Crystal, Space group, Case, Method, Remark, Formation energy [eV per atom], experiment
MoO4Sn, "I4_1md, #109", -, LDA, doubtful: it includes the strain energy of another functional's geometry, -2.03, -
HfTiO, P2/m, 1 + 1 superlattice, SevenNet-0 (machine-learned potential), -, -1.89, -
CoNiPd2Pt2, "P2_1/m, #11", "m/n superlattice, m = 2, n = 2", HSE06, doubtful: it includes the strain energy of another functional's geometry, -0.32, -
GeHgSe, "Pmmn, #59", -, PET-OMAD-S+D3(BJ) (machine-learned potential), -, -0.10, -
CoGeNb, "Pnma, #62", -, BEEF-vdW, doubtful: it includes the strain energy of another functional's geometry, -0.43, -
Nd2MnReGe2, P-4m2, 1 + 1 superlattice, r2SCAN, doubtful: the cell isn't fully relaxed, -0.50, -
ordered CsPbAs0.5P0.5, "R3m, #160", "m/n superlattice, m = 1, n = 1", PET-OMAD-S (machine-learned potential), -, -0.31, -
Ba4GeP, "P4/mmm, #123", -, PBEsol, -, -0.68, -
ordered Hf0.5Zr0.5N, "P6_3/mmc, #194", -, HSE06, doubtful: it includes the strain energy of another functional's geometry, -1.96, -
Co2Ta, "Fd-3m, #227", -, r2SCAN, doubtful, -0.12, -
MgRu2CoC, P4/mmm, -, LDA, -, 0.01, -
Cr5Sn, Cmmm, -, PBEsol, -, 0.18, -
AlGaNi3Ta, "Pmmm, #47", "m/n superlattice, m = 1, n = 1", PBEsol, -, -0.45, -
ordered Mg0.25Cd0.25Zn0.5Se, "Pmm2, #25", -, OFR2, doubtful: it includes the strain energy of another functional's geometry, -0.86, -
Ir2SnGe, Pmma, 1 + 1 superlattice, PET-MAD-S 1.6 (machine-learned potential), -, -0.19, -
AlGaNi2Sn, "P2/m, #10", "m/n superlattice, m = 1, n = 1", PBEsol, -, -0.41, -
Se2Ta, "R-3m, #166", -, r²SCAN+D3(BJ), -, -0.91, -
IrGe, Pnma, -, optB86b-vdW, -, -0.30, formation enthalpy -66.21 kJ/mol (direct synthesis calorimetry)
AuInGeSe2S2, P-4, 2 + 2 superlattice, SevenNet-l3i5 (machine-learned potential), -, -0.28, -
ordered Sc0.5In0.5N, "Pmn2_1, #31", "m/n superlattice, m = 2, n = 2", RPA@r²SCAN, -, -0.86, -
Au5Cr, "Cmmm, #65", -, r2SCAN, -, -0.06, -
Rh5Sn, "Cmmm, #65", -, r2SCAN, -, -0.15, -
AgAuCu4, "C2/m, #12", "m/n superlattice, m = 2, n = 2", BEEF-vdW, doubtful: it includes the strain energy of another functional's geometry, 0.05, -
Ag4AuPt, "P-3m1, #164", "m/n superlattice, m = 2, n = 2", PBEsol, -, -0.02, -
CaCu2Sn2, C2/m, -, PBEsol, -, -0.36, -
ordered PbMgSnTe1.5Se1.5, "Pm, #6", "m/n superlattice, m = 1, n = 1", PBEsol, -, -0.56, -
NiO4Pt, "P-3m1, #164", "m/n superlattice, m = 2, n = 2", HSE06, doubtful: it includes the strain energy of another functional's geometry, -0.45, -
Cr4NbV, "F-43m, #216", "m/n superlattice, m = 1, n = 1", LDA, -, 0.02, -
Zr4TeSe, C2/m, -, PBEsol, -, -0.73, -
MoSe2Te2Ti, "P3m1, #156", -, OFR2, doubtful: it includes the strain energy of another functional's geometry, -0.70, -
Al2Co2CuTi, "Amm2, #38", -, PBEsol, -, -0.46, -
NbNiPd, Pmmm, 1 + 1 superlattice, PBEsol, -, -0.33, -